V4CoNi3Si4 (Pmm2)
functional: BEEF-vdW
density of states within about 0.4 eV of the Fermi level: 0.682 states/eV per atom

FeAu (R3̄m, no. 166), AFM stacking of FM (101̄1) layers
functional: r2SCAN meta-GGA
density of states within about 0.4 eV of the Fermi level: 0.790 states/eV per atom
largest spin moment on one atom: 3.196 μB
energy relative to the ferromagnetic start: 102.5 meV per Fe atom
measured: FeAu (P4/mmm): ordered moment = 2.5 μB (film, for Fe)

MnFe₂Si (P4/mmm, no. 123), all spins aligned parallel
functional: TASK
density of states within about 0.4 eV of the Fermi level: 0.451 states/eV per atom
spin polarisation near the Fermi level: 88.66 %
largest spin moment on one atom: 3.379 μB

Ti₃Pt₁₂Cu (P4/mmm, no. 123)
functional: DFT-LDA
density of states within about 0.4 eV of the Fermi level: 0.592 states/eV per atom

MoAsP (Pca21), +2% biaxial strain in the (001) plane, other dimensions held
functional: DFT (PBEsol)
density of states within about 0.4 eV of the Fermi level: 0.271 states/eV per atom
energy relative to the unstrained cell: 15.47 meV/atom
mean in-plane stress, positive in tension: 7.604 GPa

Nb₄Te₇Se (Cm, no. 8)
functional: r2SCAN+rVV10
density of states within about 0.4 eV of the Fermi level: 0.685 states/eV per atom

Hf₃Cr₂In₃ (Immm, no. 71), AFM stacking of FM (110) layers
functional: HSE06 hybrid DFT
density of states within about 0.4 eV of the Fermi level: 0.492 states/eV per atom
largest spin moment on one atom: 3.507 μB

TaSe₅ (Cmcm, no. 63), ε_biax = -0.5% in the (100) plane
functional: rVV10
density of states within about 0.4 eV of the Fermi level: 0.409 states/eV per atom
energy relative to the unstrained cell: 0.237 meV/atom
mean in-plane stress, positive in tension: -0.315 GPa

ZrAuAl (Pnma)
functional: MS-B86bl
density of states within about 0.4 eV of the Fermi level: 0.666 states/eV per atom

WAlO4 (C2/m)
functional: DFT (PBEsol)
density of states within about 0.4 eV of the Fermi level: 0.398 states/eV per atom
energy relative to the P21/c order: 22.12 meV/atom

InGa₆N₅As₂ (R3m, no. 160)
functional: TASK
density of states within about 0.4 eV of the Fermi level: 0.089 states/eV per atom

Mn₂Ga₅ (P4/mbm, no. 127)
functional: revTPSS
density of states within about 0.4 eV of the Fermi level: 0.424 states/eV per atom
spin polarisation near the Fermi level: -14.74 %
largest spin moment on one atom: 2.357 μB
measured: ordered moment = 1.777 μB (for Mn, neutron diffraction)

Zr₄ZnCdN (P1̄, no. 2), same cell size and shape as Zr₄ZnCdO
functional: DFT (PBEsol)
density of states within about 0.4 eV of the Fermi level: 0.776 states/eV per atom

MnPdNi₄ (F4̄3m, no. 216), all spins aligned parallel
functional: BEEF-vdW
density of states within about 0.4 eV of the Fermi level: 1.444 states/eV per atom
largest spin moment on one atom: 3.868 μB

PbHgTe₂ (C2/m, no. 12), ε_biax = -2.4% in the (010) plane
functional: DFT (PBEsol)
density of states within about 0.4 eV of the Fermi level: 0.329 states/eV per atom
energy relative to the unstrained cell: 6.913 meV/atom
mean in-plane stress, positive in tension: -1.505 GPa

RuMoS₄Cl (P4/nmm, no. 129)
functional: r2SCAN+rVV10
density of states within about 0.4 eV of the Fermi level: 0.610 states/eV per atom

Co₂PtGaGe (Amm2, no. 38), pressurized to 6 GPa
functional: DFT (PBEsol)
density of states within about 0.4 eV of the Fermi level: 0.931 states/eV per atom
largest spin moment on one atom: 1.214 μB

Ag₃BiSe₄ (Pc, no. 7)
functional: WC
density of states within about 0.4 eV of the Fermi level: 0.605 states/eV per atom

Sc₆Zr₃SO₂ (C2/m, no. 12), sheared by +4.5% between the [001] and [010] axes
functional: DFT (PBEsol)
density of states within about 0.4 eV of the Fermi level: 0.953 states/eV per atom
energy relative to the unstrained cell: 4.470 meV/atom
shear stress: 1.744 GPa

WSn₂ (Fddd, no. 70)
functional: DFT (PBEsol)
remark: doubtful: the average over energy may be far from the value at the Fermi level itself, and can even change the other way
density of states within about 0.4 eV of the Fermi level: 0.452 states/eV per atom

VW3Se5Te3 (P3m1)
functional: PBEsol+SOC
density of states within about 0.4 eV of the Fermi level: 0.540 states/eV per atom
largest spin moment on one atom: 0.841 μB
largest orbital moment on one atom, in size: 0.008 μB

Pt₂GeSn (Fdd2, no. 43)
functional: HSE06 hybrid DFT
density of states within about 0.4 eV of the Fermi level: 0.319 states/eV per atom

La₄CoBi₂ (P2₁/m, no. 11)
functional: DFT (PBEsol)
density of states within about 0.4 eV of the Fermi level: 0.857 states/eV per atom
energy relative to the I4/mmm structure: 51.78 meV/atom

Rb₂MnFeC₆N₆ (Fm3̄m, no. 225)
functional: DFT (PBEsol)
density of states within about 0.4 eV of the Fermi level: 0.265 states/eV per atom
spin polarisation near the Fermi level: -91.12 %
largest spin moment on one atom: 0.801 μB

PbCd₆S₃Se₄ (R3m, no. 160)
functional: SOGGA
remark: doubtful
density of states within about 0.4 eV of the Fermi level: 0.203 states/eV per atom

V₂Re₂S₃Te₅ (P3m1, no. 156)
functional: HSE06 hybrid DFT
density of states within about 0.4 eV of the Fermi level: 0.295 states/eV per atom
spin polarisation near the Fermi level: 45.34 %

CuAsN₂ (P1, no. 1)
functional: rev-vdW-DF2
density of states within about 0.4 eV of the Fermi level: 0.441 states/eV per atom

HfVSe₄ (P2₁/m, no. 11), AFM stacking of FM (010) layers
functional: rev-vdW-DF2
density of states within about 0.4 eV of the Fermi level: 0.573 states/eV per atom
largest spin moment on one atom: 0.000 μB
energy relative to the ferromagnetic start: 56.39 meV per V atom

AuCu2GeTe4 (Aem2)
functional: DFT-LDA
density of states within about 0.4 eV of the Fermi level: 0.425 states/eV per atom

TaNbSe₅ (C2/m, no. 12)
functional: DFT (PBEsol)
density of states within about 0.4 eV of the Fermi level: 0.590 states/eV per atom

Co₆PtGe₄ (P3m1, no. 156), ε_biax = -3% in the (0001) plane
functional: DFT-LDA
density of states within about 0.4 eV of the Fermi level: 1.137 states/eV per atom
spin polarisation near the Fermi level: -15.51 %
largest spin moment on one atom: 0.504 μB

MgCu₂GeTe₄ (Amm2, no. 38)
functional: r2SCAN meta-GGA
density of states within about 0.4 eV of the Fermi level: 0.367 states/eV per atom
energy relative to the I-42m order: 54.59 meV/atom